{"compound": "hexagonal tantalum disilicide", "system": "substitutional Ge on the Si site (Ge_Si), dopant: Ge, 16.7%", "method": "PBEsol", "density of states within about 0.4 eV of the Fermi energy [states/eV per atom]": 0.301}
{"compound": "Al2CS", "space_group": "R3m, #160", "system": "(11-20) surface, 10.4 Å thin film", "method": "PBE", "average nearest-neighbor distance [Å]": 2.016, "geometric slab thickness excluding atomic radii [Å]": 9.144, "minimum nearest-neighbour distance [Å]": 1.844}
{"compound": "ordered In1.5Ga0.5S3", "space_group": "R3, #146", "system": "substitutional Ge on the In site (Ge_In) (site 3 of 3), site fraction 1/9", "method": "PBE0", "remark": "doubtful", "calculated max. energy gap near EF [eV]": 0.493, "calculated gap between the highest occupied and lowest unoccupied levels [eV]": 0.000, "total magnetization of the cell [μ_B]": 0.500, "largest single-site spin moment (m_max) [μ_B]": 0.111}
{"compound": "PtSTe", "space_group": "P3m1, #156", "method": "PBE+D3(BJ)", "formation energy from the elements [eV per atom]": -0.40}
{"compound": "NbO4Ti", "space_group": "I-4m2, #119", "method": "SevenNet-0 (machine-learned potential)", "V/N [Å³/atom]": 12.7}
{"compound": "C6PbSi5", "space_group": "P3m1, #156", "method": "PBEsol", "calculated gap between the highest occupied and lowest unoccupied levels [eV]": 0.178}
{"compound": "AlSb", "space_group": "F-43m", "system": "(110) surface, 10.9 Å film", "method": "LAK", "remark": "doubtful: it includes the strain energy of another functional's geometry", "specific surface energy [J/m^2]": 0.68}
{"compound": "rock-salt NaBr", "space_group": "Fm-3m", "system": "(001) surface, 14.8 Å film", "method": "PBEsol", "specific surface energy [J/m^2]": 0.14, "experimental value": "surface energy 0.178 J/m² ((001) face, extrapolated to 0 K, cleavage or contact angle)"}
{"compound": "zirconium germanate", "system": "(001) film, ~11 Å thick, outermost O replaced by S", "method": "PBE", "electron affinity [eV]": 4.93}
{"compound": "cerium dialuminide", "space_group": "Fd-3m, #227", "method": "PBE", "density of states within about 0.4 eV of the Fermi energy [states/eV per atom]": 1.827, "spin polarization ratio near the Fermi energy [%]": 45.95, "largest single-site spin moment (m_max) [μ_B]": 0.700, "experimental value": "ordered moment 0.8 μB (for Ce, approximate amplitude of sinusoidally modulated moment (spin density wave))"}
{"compound": "epsilon-iron monosilicide", "space_group": "P2_13, #198", "system": "(001) surface, 4.4 Å thin film", "method": "HSE06", "largest single-site spin moment (m_max) [μ_B]": 2.755}
{"compound": "ordered Cd0.5Hg0.5S", "space_group": "Pca2_1, #29", "system": "(100) surface, 3.6 Å thin film", "method": "LDA", "electron affinity [eV]": 4.33}
{"compound": "barium disulfide", "space_group": "Cmcm, #63", "system": "(001) surface, 12.0 Å thin film", "method": "RPBE", "electron affinity [eV]": 2.78}
{"compound": "PtZnAl4", "system": "(100) film, about 9 Å thick, with In for the outermost Al", "method": "PBE", "vacuum work function [eV]": 3.95}
{"compound": "δ-molybdenum mononitride", "space_group": "P6_3mc, #186", "system": "substitutional W on the Mo site (W_Mo) (site 2 of 2), dopant: W, 12.5%", "method": "r²SCAN", "density of states within about 0.4 eV of the Fermi energy [states/eV per atom]": 0.380}
{"compound": "ordered Sc0.5Al0.5N", "space_group": "R-3m, #166", "system": "neutral Al-on-Sc antisite defect (Al_Sc), biaxially strained by +2% in the (0001) plane ({111} in cubic notation), cell of 32 atoms, elemental reference states", "method": "r²SCAN", "remark": "doubtful: it includes the strain energy of another functional's geometry", "ΔEf [eV]": 1.70}
{"compound": "ordered AlAs0.5Sb0.5", "space_group": "R3m, #160", "method": "PBEsol", "cell parameter a [Å]": 4.188, "c [Å]": 20.57, "mass density [g cm⁻³]": 3.996, "average nearest-neighbor distance [Å]": 2.518, "average distance from As to its 4 nearest neighbors [Å]": 2.512}
{"compound": "indium monotelluride", "space_group": "P-6m2, #187", "system": "sheet, 3-layer slab", "method": "optB86b-vdW", "calculated band gap [eV]": 0.68, "experimental value": "InTe (P63/mmc): band gap 2.1 eV (film, 1 layer, scanning tunnelling spectroscopy)"}
{"compound": "NiAs-type magnesium telluride", "system": "(10-10) surface, 10.9 Å thin film", "method": "HSE06", "calculated lowest direct band-gap energy E_dir [eV]": 2.360, "experimental value": "bulk MgTe (F-43m): band gap 3.6 eV"}
{"compound": "IGZO", "space_group": "R3m, #160", "system": "(11-20) surface, 6.6 Å thin film", "method": "PBE", "ionization potential [eV]": 6.38}
{"compound": "ordered Ba0.25Ca0.75ZrO3", "space_group": "P-42m, #111", "method": "LDA", "electron effective mass m* [m0]": 0.93}
{"compound": "zincblende boron phosphide", "system": "(110) surface, 9.6 Å thin film", "method": "r²SCAN+D4", "electron affinity [eV]": 5.04}
{"compound": "ordered Hf0.5Zr0.5", "space_group": "P-6m2, #187", "system": "(11-20) surface, 4.8 Å thin film", "method": "r²SCAN", "vacuum work function [eV]": 3.28}
{"compound": "thorium oxyselenide", "space_group": "P4/nmm, #129", "system": "(100) surface, 4.0 Å thin film", "method": "r²SCAN", "electron affinity [eV]": 3.10}